Simulation summary

indium gallium oxide (InGaO3) (space group R-3, rhombohedral)
functional: GGA-PBE
length of lattice vector a: 5.305 Å
c-axis lattice parameter: 14.31 Å
theoretical density: 6.644 g/cm3
mean NN distance: 2.013 Å

Nb5Sn3 intermetallic (space group I4/mcm, tetragonal)
functional: LDA (VWN)
DOS within ~0.4 eV of EF: 0.572 states/eV per atom

ordered GaAs0.5Sb0.5 (space group Pmc21, orthorhombic), uniaxially strained by -2% along [100]
functional: GGA-PBE
mean atomic volume: 26.5 Å3/atom

SnGeSi4As8 (space group Pm, monoclinic)
functional: PET-OMAD-S (machine-learned potential)
lowest q = 0 optical phonon frequency ν_opt (minus sign if imaginary): -101.0 cm^-1

TiWO5 (space group I4mm)
functional: GGA-PBE
remark: doubtful
directional harmonic mean hole mass ⟨1/mh*⟩⁻¹: 1.440 m0

marcasite-type FeSe2 (space group Pnnm), +1% biaxial strain in the (010) plane
functional: SevenNet-l3i5 (machine-learned potential)
mean atomic volume: 16.9 Å3/atom
experiment: unstrained FeSe2 (Pnnm): volume 16.58 Å³/atom (diffraction)

ZnGeTi2O6 (space group R3, rhombohedral), -3% (0001) biaxial strain
functional: PET-MAD-S 1.6 (machine-learned potential)
mean atomic volume: 10.8 Å3/atom

dysprosium lanthanum nickel carbide (DyLaNi2C4) (space group Amm2, orthorhombic)
functional: GGA-PBEsol
d_max from Ni to its first coordination shell: 1.980 Å

CdZnSeTe (space group R3m), +1.6% biaxial strain in the (0001) plane, other dimensions held
functional: GGA-PBE
mean NN distance: 2.601 Å
shortest Te nearest-neighbour distance: 2.706 Å
d_max from Te to its first coordination shell: 2.866 Å

Cs2PtI6 (space group Fm-3m), +0.8% biaxial strain in the (111) plane
functional: LDA
mean atomic volume: 36.1 Å3/atom
experiment: unstrained Cs2PtI6 (Fm-3m): volume 38.59 Å³/atom (diffraction)

BeSc2P2Te (space group P-6m2)
functional: GGA-PBEsol
remark: doubtful: the gap is so narrow that the bands may be inverted
directional harmonic mean hole mass ⟨1/mh*⟩⁻¹: 0.236 m0

CuAu-ordered Ga2PAs (space group P-4m2), +0.5% biaxial strain in the (001) plane
functional: PET-OMAD-S (machine-learned potential)
mean atomic volume: 21.5 Å3/atom